First-principles data

* ZnSiN2 (zinc silicon nitride) (space group R3m, No. 160), (11-20) facet, 6.2 Å thick film: HSE06@PBE computed band gap 2.73 eV
* LaY5Al2O12 (space group Cm): PBE (remark: doubtful: it includes the strain energy of another functional's geometry) formation energy -3.40 eV/atom
* BiSb3Se2Te4, point defect Ge_Sb (site 2 of 3) in a sheet, sublattice concentration 1/6: PBEsol work function 5.10 eV
* O2PbSn (space group R3m, No. 160), (11-20) facet, 5.7 Å thick film: LDA surface energy 0.24 J/m2
* SiO2 (silicon dioxide) (space group C222_1, No. 20), (1 1 0) facet, 12.9 Å thick film: HSEsol computed smallest direct gap 3.991 eV [measured: bulk SiO2 (P42/mnm): optical gap 8.75 eV (single crystal, 290 K, optical absorption threshold)]
* willemite-II Si3N4 (space group I-43d): r2SCAN+rVV10 computed band gap 4.67 eV [measured: Si3N4 (amorphous): band gap 5.0 eV (approximate value)]
* bcc Fe (space group Im-3m), (110) surface, 9.9 Å film: PBE density of states within about 0.2 eV of the Fermi level 1.126 states/eV per atom, spin polarisation near the Fermi level 22.69 %, largest spin moment on one atom 2.406 μB
* PtSe2 (platinum diselenide), point defect Pt_Se^{0} in a sheet, 36 atoms/cell: PBE height between the outermost atoms 2.692 Å, mean outward shift of the defect site's first shell of neighbours 0.007 Å, largest shift of a host atom 0.030 Å
* FeNiTe2 (space group P-3m1), (11-20) surface, 5.8 Å film: PBEsol (remark: doubtful) mean distance to the nearest neighbour 2.445 Å, distance between the film's outermost nuclei 4.037 Å, shortest distance between two atoms 2.397 Å
* NaCl-type tin(II) telluride, (1 1 0) facet, 4.5 Å thick film: PBE electron affinity 3.77 eV [measured: SnTe (cubic, Fm-3m): electron affinity 4.5 eV (298 K)]
* Li6Sb2Se5S (space group P1): PET-OMat-S (machine-learned potential) volume 23.0 Å³/atom
* Cs2AgSbCl6 (cesium silver antimony chloride) (space group I4/mmm, No. 139), point defect S_Cl, sublattice concentration 1/18: PBEsol lattice constant a 7.449 Å, lattice constant c 10.44 Å, mean distance from the doped site to its 2 nearest neighbours 2.423 Å, change in volume per atom -1.802 %
* ordered Sn0.1Ge0.1Si0.8 (space group R3m, No. 160), point defect Ga_Sn, sublattice concentration 1/4: PBE (remark: doubtful: the moment doesn't fit the electron count, so bands are partly filled on this k-mesh) computed gap between filled and empty levels 0.000 eV
* ordered Sb2Se0.5Te2.5 (space group C2/m, No. 12), (0 1 0) facet, 4.2 Å thick film: PBEsol computed smallest direct gap 1.132 eV
* ZrPtSi (space group Pnma), neutral Pt-on-Zr antisite, 24-atom cell, from the pure elements: RPBE (remark: doubtful: it includes the strain energy of another functional's geometry) formation energy 2.45 eV
* ordered WS1.75Te0.25 (space group Cm, No. 8), 2D sheet, 1L: WC (remark: doubtful) electron affinity 4.03 eV